the zinc-blende mercury(II) selenide(1 1 0) surface (space group F-43m) (4.3 Å thick) was studied in HSE06 hybrid DFT, where its calculated band gap equals 1.88 eV. Experimentally, bulk HgSe (F-43m) has a band gap of 0.0 eV (zero-gap material).

Within GGA-PBE, the (0001) surface of 4H-Ag (space group P63/mmc) (7.3 Å film) is found to have a calculated band gap of 0.00 eV. In experiments on bulk Ag (Fm-3m), the band gap is 0 eV (a metal, no gap).

GaScO3 (space group P3m1) was studied in PBE+D3(BJ), where its calculated band gap equals 1.73 eV.

HfTaTiVSi8 (space group Cm) was studied in RPBE, where its calculated band gap equals 0.00 eV.

Within PBE+D3, the Na3As-type trilithium phosphide(11-20) surface (8.5 Å thick) is found to have a calculated band gap of 1.01 eV.

the Al2PAs(11-20) surface (space group R3m) (9.9 Å thick) was studied in HSE06@PBE, where its calculated band gap equals 1.56 eV.

Within GGA-PBE, the InGaAl2S6(0 1 0) surface (space group Cm) (3.7 Å thick) is found to have a calculated band gap of 1.52 eV.

LaZn2Pt3 (space group Cmmm) was studied in GGA-PBE, where its calculated band gap equals 0.00 eV.

rhombohedral LaAlO3 (space group R-3c) was studied in HSEsol, where its calculated band gap equals 5.47 eV. When it is measured, the band gap is 5.6 eV (single crystal, optical measurement).

Within HSE06@PBE, an ultrathin sheet of Sn3GeSe8 (space group P2/m) (layer count 2) is found to have a calculated band gap of 0.97 eV.

Nb2CN (space group Pnnm) was studied in r2SCAN meta-GGA, where its calculated band gap equals 0.00 eV.

Within HSE06@PBE, Cs2SiCl6 (space group Fm-3m) is found to have a calculated band gap of 4.72 eV.

Within PBE+D3(BJ), an ultrathin sheet of ZnSn3O4 (space group I4mm) (layer count 3) is found to have a calculated band gap of 1.50 eV.

Bi3SbSe3Te3 (space group Pm) was studied in PBE0@PBE, where its calculated band gap equals 1.26 eV.

Within GGA-PBEsol, a (10-10) film of PtPb (about 11 Å thick, with Bi for the outermost Pb) is found to have a calculated band gap of 0.00 eV.

the VMoPt4(1 0 0) surface (space group C2/m) (16.8 Å thick) was studied in GGA-PBE, where its calculated band gap equals 0.00 eV.

Within DFT-LDA, the half-Heusler NiMnSb(1 1 0) surface (space group F-43m) (8.2 Å thick) is found to have a calculated band gap of 0.00 eV. As measured, bulk NiMnSb (C1_b half-Heusler, F-43m) has a band gap of 0 eV (metallic, no gap).

An ultrathin sheet of HfTiSiGeTe8 was studied in PBEsol0, where its calculated band gap equals 1.78 eV.

ScAuGe (space group P4/nmm) was studied in PW91, where its calculated band gap equals 0.00 eV.

Within r2SCAN meta-GGA, Hf5ZrGa2N2 (space group Cm) is found to have a calculated band gap of 0.00 eV.

the Al3PAs2(11-20) surface (space group P3m1) (5.9 Å thick) was studied in HSE03, where its calculated band gap equals 0.74 eV.

Within AM05, a thin (110)-oriented layer of LaCd (~11 Å thick, outermost Cd replaced by Zn) is found to have a calculated band gap of 0.00 eV.

cubic barium metatitanate was studied in revPBE, where its calculated band gap equals 1.84 eV. In experiments on BaTiO3 (Pm-3m), the band gap is 3.41 eV (thermal gap from high-temperature equilibrium conductivity (above 600 C), conductivity minimum vs PO2).

Within DFT-LDA, the (1 0 0) surface plane of ZrTiO4 (zirconium titanate) (space group P21) (14.5 Å thick) is found to have a calculated band gap of 2.45 eV. As measured, bulk ZrTiO4 (alloy, Pbcn) has a band gap of 3.65 eV (diffuse reflectance at room temperature).